{"formula": "InSb", "sg": "P4/nmm, tetragonal", "xc": "BEEF-vdW", "density of states within about 0.4 eV of the Fermi energy [states/eV per atom]": 0.411}
{"formula": "Sn2Ge3SiN8", "sg": "R3m, rhombohedral", "case": "+0.75% uniaxial deformation along [0001]", "xc": "optB88-vdW", "calculated E_gap [eV]": 1.4}
{"formula": "anti-CdI2-type Ta2C", "case": "under +3.6% shear between [11-20] and [1-100]", "xc": "DFT (PBEsol)", "wavenumber of the lowest-lying optical phonon at the Brillouin zone centre (negative if imaginary) [cm^-1]": 120.0}
{"formula": "InAl4CuO8", "sg": "R3m, rhombohedral", "xc": "HSEsol", "remark": "doubtful", "hole conductivity effective mass (directional harmonic mean) [m_e]": 4.836}
{"formula": "Al5AsSb4", "sg": "R3m, rhombohedral", "xc": "DFT (PBEsol)", "aggregate shear-wave velocity VS [km s⁻¹]": 2.701, "ΘD (elastic) [K]": 294.7}
{"formula": "SiGe", "sg": "Pmm2, orthorhombic", "xc": "DFT (r2SCAN)", "remark": "without LO-TO splitting", "highest optical phonon frequency at Γ [cm^-1]": 477, "measured": "Si0.5Ge0.5 (diamond-type random alloy, Fd-3m): highest zone-centre phonon 490 cm⁻¹ (film, 300 K, Raman scattering)"}
{"formula": "ZnAgCa4", "sg": "P4/mmm, tetragonal", "xc": "MS2", "density of states within about 0.2 eV of the Fermi energy [states/eV per atom]": 0.910}
{"formula": "Au3Rb2CsAs2", "sg": "R-3m, rhombohedral", "xc": "DFT (r2SCAN)", "heat of formation [eV atom⁻¹]": -0.6}
{"formula": "NaHgSbSe4", "sg": "I-4", "xc": "DFT (r2SCAN)", "remark": "without LO-TO splitting", "highest optical phonon frequency at Γ [cm^-1]": 252}
{"formula": "Zn3PbSSe3", "sg": "Pmm2, orthorhombic", "xc": "hybrid DFT (HSE06)", "calculated minimum direct energy gap [eV]": 2.183}
{"formula": "TiBaAs2", "sg": "P6_3/mmc, hexagonal", "case": "(0001) plane strained biaxially by +3.6%", "xc": "hybrid DFT (HSE06)", "wavenumber of the lowest-lying optical phonon at the Brillouin zone centre (negative if imaginary) [cm^-1]": 64.19}
{"formula": "Ga2InP2As", "sg": "Imm2, orthorhombic", "xc": "TASK", "hole conductivity effective mass (directional harmonic mean) [m_e]": 0.230}
{"formula": "RhCr", "sg": "Pmma, orthorhombic", "case": "P = 2 GPa", "xc": "DFT (r2SCAN)", "average volume per atom [Å³/atom]": 12}
{"formula": "CaC6", "sg": "R-3m, rhombohedral", "xc": "DFT (r2SCAN)", "average volume per atom [Å³/atom]": 10}
{"formula": "AlMoTi2", "sg": "P4/mmm, tetragonal", "xc": "rev-vdW-DF2", "density of states within about 0.2 eV of the Fermi energy [states/eV per atom]": 0.676, "mean magnitude of the group velocity on the Fermi surface [10⁵ m/s]": 3.494}
{"formula": "BiNa2KBr6", "sg": "R3, rhombohedral", "xc": "DFT (r2SCAN)", "wavenumber of the lowest-lying optical phonon at the Brillouin zone centre (negative if imaginary) [cm^-1]": 43.12, "orientationally averaged electronic relative permittivity εr,∞": 3.204, "orientationally averaged refractive index in the long-wavelength limit": 1.790, "ne − no": -0.011}
{"formula": "Zn2BeHgS2Se2", "sg": "P2, monoclinic", "case": "under +4.5% shear between [001] and [010]", "xc": "DD-RSH-CAM", "calculated minimum direct energy gap [eV]": 2.464}
{"formula": "CaBa3", "sg": "Cmmm, orthorhombic", "xc": "DFT (r2SCAN)", "heat of formation [eV atom⁻¹]": 0.0}
{"formula": "PtV", "sg": "Pm-3m, cubic", "xc": "PET-OMat-S (machine-learned potential)", "remark": "without LO-TO splitting", "highest optical phonon frequency at Γ [cm^-1]": 119}
{"formula": "Bi3Pd2Fe2Zr4Sb", "sg": "C2, monoclinic", "case": "in the Zr4Fe2Ni2Bi3Sb lattice", "xc": "M05-2X", "calculated minimum direct energy gap [eV]": 3.407}
{"formula": "Hg2Ge2P3Sb", "sg": "C2, monoclinic", "xc": "DFT (PBEsol)", "theoretical density [g/cc]": 6.556, "average nearest-neighbor distance [angstrom]": 2.426, "lattice parameter along the a axis [angstrom]": 12.59, "b-axis length [angstrom]": 5.824, "cell parameter along the c axis [angstrom]": 5.884, "β (conventional cell) [degrees]": 116.7}
{"formula": "Cu2ZnGeTe4", "sg": "I-42m", "xc": "PET-OMat-S+D3(BJ) (machine-learned potential)", "wavenumber of the lowest-lying optical phonon at the Brillouin zone centre (negative if imaginary) [cm^-1]": 46.67, "average κL at 300 K [W/mK]": 7.819, "κ_lat ⊥ c at 300 K [W/mK]": 8.395, "lattice thermal conductivity κL along c at 300 K [W/mK]": 6.668, "mean phonon thermal conductivity κph at 300 K, excluding phonon-isotope scattering [W/mK]": 8.011, "measured": "thermal conductivity 3.8 W/(m K) (295 K, less the electrons' part, room-temperature lattice conductivity)"}
{"formula": "GaZrN2", "sg": "C2/m", "xc": "DFT (r2SCAN)", "average volume per atom [Å³/atom]": 11}
{"formula": "V2ZrO4", "sg": "Imma, orthorhombic", "xc": "hybrid DFT (HSE06)", "average volume per atom [Å³/atom]": 10}